First-principles data

## Li2Pd3B (P4332)
DFT-HSE06 results
unit cell dimension a: 6.771 Å
measured: a = 6.753 Å

## Yb2CdS4 (#227)
r2SCAN+D3 results
enthalpy of formation: -1.70 eV per atom

## V (Im-3m)
DFT-r2SCAN results
bulk modulus K: 194 GPa
measured: bulk modulus = 161.9 GPa (298 K)

## green phase BaDy2CuO5
RPBE results
low-frequency dielectric constant: 25.3
measured: static permittivity = 14.9 (ceramic, at 10.56 GHz)